We ran GGA-PBEsol on a (100)-oriented AuSnBi2 surface (Pmmn) (slab thickness = 7.8 Å) and found that its WF is 4.18 eV.
We ran r²SCAN on a (110)-oriented L21 TaCo2Al surface (slab thickness = 6.2 Å) and found that its WF is 4.58 eV.
When a (11-20)-oriented In2PAs surface (P-6m2) (slab thickness = 9.7 Å) is calculated with GGA-PBEsol (remark: doubtful), the average DOS within approximately ±0.2 eV of the Fermi level is 0.397 states/eV per atom.
When Se substituting for S (site 1 of 3) in a sheet of InAlS3 (1 in 24) is calculated with r²SCAN, the unit-cell edge length a is 3.773 angstrom, the length of lattice vector b is 6.187 angstrom, the separation of the outermost nuclei along the surface normal is 7.140 angstrom, the d_avg (doped site to nearest atom) is 2.352 angstrom and the change in the in-plane area per atom is 0.479 %.
When a nanosheet of PdSe6I2 (P-1) (4-layer-thick film) is calculated with r²SCAN+D3(BJ)-ATM, the cleavage energy Ecl is 0.32 J m-2.
We ran LDA on a (10-10)-oriented Hf2IrAl3 surface (P6_3/mmc) (slab thickness = 13.5 Å) and found that its average DOS within approximately ±0.2 eV of the Fermi level is 0.875 states/eV per atom.
We ran r²SCAN+rVV10 on Fe substituting for Mg in Ca3MgN (Pm-3m) (1 in 8) (remark: doubtful: the cells may be in different spin or electronic states, so their differences needn't come from the stated change) and found that its average DOS within approximately ±0.4 eV of the Fermi level is 0.485 states/eV per atom.
When ScRh4 (I4/m) is calculated with rev-vdW-DF2, the average DOS within approximately ±0.2 eV of the Fermi level is 1.037 states/eV per atom.
We ran r²SCAN on a (100)-oriented SrPd2ZnAl surface (I-4m2) (slab thickness = 6.3 Å) and found that its WF is 3.67 eV.
When a (10-10)-oriented cesium dibromoiodide surface (R-3m) (slab thickness = 3.7 Å) is calculated with HSE12 (remark: doubtful: a label or description may not fit the structure that was computed), the VBM depth below vacuum is 7.43 eV.
We ran r²SCAN on the (001) surface of Zr2RhNi6 (C2/m) (6.0 Å film) and found that its mean nearest-neighbor separation is 2.479 angstrom, its distance between the top and bottom atomic planes of the slab is 4.076 angstrom and its shortest interatomic distance is 2.314 angstrom.
We ran r²SCAN on Cs2NaFeBr6 (I4/mmm) (remark: not the ground state) and found that its unit-cell edge length a is 7.743 angstrom and its cell parameter along the c axis is 10.95 angstrom.
When a (100)-oriented CsAg3Se2 surface (C2/m) (slab thickness = 7.6 Å) is calculated with r²SCAN, the VBM depth below vacuum is 3.79 eV.
We ran MACE-MPA-0 (machine-learned potential) on the neutral point defect V(As) (next to 2 Ga and 2 In) in In3Ga3P4As2 (Pmm2) (24-atom cell, chemical potentials of the pure elements) and found that its E_form is 1.99 eV.
We ran GGA-PBEsol on a (11-20)-oriented Zr2BTe surface (P6_3/mmc) (slab thickness = 5.4 Å) and found that its calculated band-gap energy is 0.00 eV.
When the point defect P(N) (3-fold site) in hexagonal ditungsten trinitride (substituted fraction x = 1/24) is calculated with r²SCAN+rVV10, the average DOS within approximately ±0.4 eV of the Fermi level is 0.317 states/eV per atom.
We ran GGA-PBEsol on AuCuF6 (R-3) (remark: without LO-TO splitting) and found that its highest phonon wavenumber at q = 0 (without LO–TO splitting) is 554 cm-1.
We ran HISS on the point defect Br(O) (4-fold site) in α-zinc orthovanadate (substituted fraction x = 1/16) (remark: doubtful) and found that its calculated largest Eg near the Fermi energy is 3.992 eV. Experiment gives undoped Zn3V2O8 (Cmce) a band gap of 2.96 eV (powder, UV-vis absorption edge with integrating sphere).
When CdSn3At8 (Pm) is calculated with r²SCAN+rVV10, the volume is 41.8 Å³ per atom.
We ran HSE06 on a (010)-oriented SnGe3 surface (Imm2) (slab thickness 13.7 Å, H-passivated) (remark: doubtful: it includes the strain energy of another functional's geometry) and found that its surface energy referenced to the bulk and molecular H2 is 0.263 J m-2.
When a (110)-oriented CsCl-type LaAg surface (slab thickness = 10.6 Å) is calculated with r²SCAN+SOC, the WF is 2.87 eV.
We ran r²SCAN+SOC on a (10-10)-oriented palladium trifluoride surface (P321) (slab thickness = 6.3 Å) (remark: doubtful: it includes the strain energy of another functional's geometry) and found that its specific surface energy is 0.40 J m-2.
We ran PBEsol+D3(BJ) on a (010)-oriented copper germanium selenide surface (Cmc2_1) (slab thickness = 10.1 Å) and found that its VBM depth below vacuum is 4.94 eV.
When a (110)-oriented Sc2ZrPd3 surface (P4/mmm) (slab thickness = 4.6 Å) is calculated with HSE06 (remark: doubtful: it includes the strain energy of another functional's geometry), the specific surface energy is 1.22 J m-2.